| crystal | space group | system | expt. | functional | remark | result |
|---|---|---|---|---|---|---|
| MgTiCl$_{6}$ | P3 | - | - | MS2 | doubtful: it includes the strain energy of another functional's geometry | formation energy from the elements -1.67 eV atom⁻¹ |
| Pd$_{2}$CuIn | P4/mmm | +2% biaxial strain parallel to (110), zero out-of-plane strain | - | DFT (r2SCAN) | - | density of states within about 0.2 eV of the Fermi energy 0.219 states/eV per atom; average in-plane stress (σ$_{xx}$ + σ$_{yy}$)/2 (tensile > 0) 6.133 GPa |
| LuFeNSe | P4/mmm | - | - | HSEsol | not the ground state | calculated bandgap energy 0.00 eV |
| Ca$_{2}$AuP | Cmcm | - | - | SCAN | doubtful: it includes the strain energy of another functional's geometry | formation energy from the elements -1.01 eV atom⁻¹ |
| Mn2CoGe | P4/mmm | +1.5% biaxial strain in the (001) plane | unstrained Mn2CoGe (F-43m): saturation moment per atom = 0.7475 μB (polycrystal, 5 K, SQUID) | DFT (PBEsol) | - | total magnetic moment per atom 1.32 μ_B/atom |
| PuAl$_{3}$ | Pm$\bar{3}$m | - | - | DFT (PBEsol) | not the ground state | density of states within about 0.2 eV of the Fermi energy 1.944 states/eV per atom; ⟨v$_{F}$⟩ 1.462 10⁵ m/s; spin polarisation near the Fermi level 73.19 %; maximum spin magnetic moment on a single atom 4.774 μ_B |
| δ-NbNi$_{3}$ | - | - | volume = 12.32 Å³/atom (diffraction) | SevenNet-l3i5 (machine-learned potential) | - | average volume per atom 12.4 Å3/atom |
| Ag$_{2}$GeSSe$_{2}$ | Cmc2$_{1}$ | - | - | vdW-DF | - | calculated minimum direct band gap 0.454 eV |